Calculated properties

compound; symmetry; system; theory; remark; result; lab value
Al3B2As4Sb; Cm; -; evGW@r2SCAN; -; calculated bandgap energy 1.64 eV; -
O6 Sc1 Ta1 Zr1; P42nm, no. 102; at a pressure of 15 GPa; HSE06; -; calculated direct band gap 4.857 eV; -
S1 Ta1 Te3 Zr1; P3m1, no. 156; -1.5% biaxial strain parallel to (0001); HSE06+D3(BJ); doubtful; total energy per atom referenced to zero strain 4.781 meV per atom; -
Mn2 N1 Zn2; P4/mmm, no. 123; -; r2SCAN; doubtful: it relaxed to a cell whose proportions differ from the given one's by over 8%; "D(E) averaged from about 0.2 eV below to about 0.2 eV above EF 0.499 states/eV per atom; spin polarisation near the Fermi level -66.67 %; largest local spin magnetic moment μ_spin 3.888 Bohr magnetons"; -
Cl4 Fe1; I-42m, no. 121; -; r2SCAN; -; "D(E) averaged from about 0.2 eV below to about 0.2 eV above EF 0.948 states/eV per atom; spin polarisation near the Fermi level 99.96 %; largest local spin magnetic moment μ_spin 3.421 Bohr magnetons"; -
PdPt3GeSi3; R3m; -; vdW-DF-cx; doubtful: it includes the strain energy of another functional's geometry; E_form -0.45 eV/atom; -
Np1 Pd2 Si2; I4/mmm, no. 139; -; r2SCAN; not the ground state; "D(E) averaged from about 0.2 eV below to about 0.2 eV above EF 0.722 states/eV per atom; spin polarisation near the Fermi level 15.29 %; largest local spin magnetic moment μ_spin 3.676 Bohr magnetons"; -
Ge2 O6 Sn1 Zn1; R3, no. 146; -; N12-SX; -; calculated direct band gap 3.991 eV; -
As3 In4; R-3m, no. 166; at a pressure of 4 GPa; optPBE-vdW; -; D(E) averaged from about 0.2 eV below to about 0.2 eV above EF 0.451 states/eV per atom; -
In1 Sb1; Cmcm, no. 63; -; r2SCAN; -; cell volume per atom 28.8 Å³ per atom; In1 Sb1 (F-43m): volume 33.98 Å³/atom (diffraction)
S5 Se1 W3; P3m1, no. 156; -; TASK; -; calculated direct band gap 1.411 eV; -
SbN9; R-3; -; HSE06+D3; -; effective mass of electrons 1.63 m_e; -
Ge1 Mg6 O8; Fm-3m, no. 225; +1.6% biaxial strain parallel to (001); DD-r2SCANH; -; calculated bandgap energy 7.82 eV; -
Co1 Ni2 Pt1 Si4; Pm, no. 6; -; r2SCAN; -; "cell parameter a 5.207 Å; unit cell dimension b 3.361 Å; cell parameter along the c axis 5.758 Å; ρ 7.969 g/cm3; avg. NN distance rNN 2.291 Å; conventional unit-cell parameter β 90.36 degrees"; -
Cd1 Se1 Sn1 Te1; Amm2, no. 38; -; r2SCAN+rVV10; -; "D(E) averaged from about 0.2 eV below to about 0.2 eV above EF 0.305 states/eV per atom; mean magnitude of the group velocity on the Fermi surface 6.826 10⁵ m/s"; -
ordered Cd0.5Zn0.5Se0.875Te0.125; Pmm2, no. 25; -; r2SCAN; doubtful; hole conductivity effective mass (directional harmonic mean) 0.264 m_e; -
ordered GeS0.75Te0.25; Amm2, no. 38; -; PET-MAD-S 1.6 (machine-learned potential); without LO-TO splitting; highest phonon wavenumber at q = 0 (without LO–TO splitting) 265 1/cm; -
Co2 Fe1 Mn1 Pd6; P21/m, no. 11; with the lattice vectors of MnFeCo2Ni6; r2SCAN; -; "D(E) averaged from about 0.4 eV below to about 0.4 eV above EF 0.587 states/eV per atom; spin polarisation near the Fermi level -49.66 %; largest local spin magnetic moment μ_spin 3.710 Bohr magnetons"; -
Cd1 Cu2 S3 Se1 Sn1; P1, no. 1; -; SevenNet-l3i5 (machine-learned potential); -; cell volume per atom 22.6 Å³ per atom; -
Ba2LaIrO6; C2/m; -; vdW-DF-cx; -; "D(E) averaged from about 0.2 eV below to about 0.2 eV above EF 0.416 states/eV per atom; spin polarisation near the Fermi level -63.35 %; largest local spin magnetic moment μ_spin 1.023 Bohr magnetons"; -
Al2 B1 N4 Y1; P2/m, no. 10; -; r2SCAN; -; hole conductivity effective mass (directional harmonic mean) 0.460 m_e; -
Cu1 Sb2 Sn1; I-42d, no. 122; at a pressure of 4.5 GPa; HSE06; -; calculated bandgap energy 0.00 eV; -
K1 La1 S2; R-3m, no. 166; -; DSH; -; calculated direct band gap 4.607 eV; -
SiHBr3; P63; at 4 GPa; r2SCAN+D3(BJ); without LO-TO splitting; highest phonon wavenumber at q = 0 (without LO–TO splitting) 2380 1/cm; -
Hf3MnCo2; P-3m1; -; PET-OMat-S (machine-learned potential); -; "C44 78.06 GPa; Voigt-Reuss-Hill Poisson ratio ν_VRH 0.305; longitudinal acoustic velocity (polycrystalline average) 4.452 km s⁻¹; aggregate shear-wave velocity VS 2.358 km s⁻¹; Debye temperature from elastic constants 313.9 K"; -
UCo3; R-3m; +3% biaxial strain in the (0001) plane; PBEsol+SOC; -; D(E) averaged from about 0.4 eV below to about 0.4 eV above EF 1.836 states/eV per atom; -
Al3 Ge2 La2 Lu1 Ni1; Amm2, no. 38; -; MACE-MPA-0 (machine-learned potential); -; cell volume per atom 21.0 Å³ per atom; -
ordered Ta0.5Nb0.5W0.5Mo0.5; P4222, no. 93; -; LDA; -; D(E) averaged from about 0.4 eV below to about 0.4 eV above EF 0.719 states/eV per atom; -
ordered BiOCl0.5Br0.5; -; freestanding sheet, biaxial strain ε∥ = -2%; r2SCAN; -; ionisation energy 7.50 eV; -
Ca3FeNb2O9; P-3m1; -; PBEsol; -; lowest q = 0 optical phonon frequency ν_opt (minus sign if imaginary) -182.3 1/cm; -
NiCo3; P4/nmm; -; PET-OMat-S (machine-learned potential); -; "Hill-averaged shear modulus GH 97.77 GPa; aggregate Young's modulus Y (VRH) 246.6 GPa; C11 338.0 GPa; C12 48.62 GPa; C13 132.4 GPa; C33 245.5 GPa"; -
Ba1 P2 Zr1; R-3m, no. 166; -; rev-vdW-DF2; -; "D(E) averaged from about 0.2 eV below to about 0.2 eV above EF 0.175 states/eV per atom; mean magnitude of the group velocity on the Fermi surface 5.385 10⁵ m/s"; -